Computed values

Calculations on WZrN (No. 156) with PBEsol yield a V/N of 13.7 Å3/atom. With LDA, we obtain for wurtzite zinc monoxide a V/N of 11.4 Å3/atom. In experiments on it, the volume is 11.90 Å³/atom (293 K, diffraction). Calculations on AlBN2 (R3m) (+0.8% biaxial strain in the (0001) plane) with SevenNet-0 (machine-learned potential) yield a V/N of 8.3 Å3/atom. With PBEsol, we obtain for rhombohedral AgBiSe2 (R-3m) a V/N of 23.7 Å3/atom. In experiments on it, the volume is 24.77 Å³/atom (diffraction). Calculations on bcc elemental tantalum with PBE yield a V/N of 18.3 Å3/atom. As measured, it has a volume of 18.01 Å³/atom (diffraction). Calculations on rocksalt zirconium(III) nitride (at 2.5 GPa) with SevenNet-l3i5 (machine-learned potential) yield a V/N of 12.2 Å3/atom. Experimentally, ZrN (Fm-3m) at ambient pressure has a volume of 11.99 Å³/atom (diffraction). With PET-OMat-S (machine-learned potential), we obtain for AlGa2PSb2 (No. 119) a V/N of 26.9 Å3/atom. Calculations on ZrPtGe (F-43m) with PBE yield a V/N of 20.0 Å3/atom. In the lab, ZrPtGe (Pnma) shows a volume of 16.91 Å³/atom (295 K, diffraction). With rev-vdW-DF2, we obtain for PtRu2 (No. 164) a V/N of 14.2 Å3/atom. With PBEsol, we obtain for MoV2B6 (No. 166) a V/N of 8.0 Å3/atom. With r2SCAN, we obtain for TlScSe2 (No. 166) a V/N of 26.2 Å3/atom. With MACE-MPA-0 (machine-learned potential), we obtain for CsCl-type ZrRu a V/N of 17.6 Å3/atom. When ZrRu (Pm-3m) is measured, the volume is 17.21 Å³/atom (diffraction). With r2SCAN, we obtain for NbSiC (No. 129) a V/N of 11.9 Å3/atom. With PET-OMAD-S (machine-learned potential), we obtain for ordered In0.5Ga0.5N (No. 166) a V/N of 11.0 Å3/atom. With PBEsol, we obtain for TaNbN (P3m1) a V/N of 13.3 Å3/atom. With PET-OMat-S (machine-learned potential), we obtain for 3C-carborundum a V/N of 10.5 Å3/atom. When SiC (F-43m) is measured, the volume is 10.35 Å³/atom (diffraction).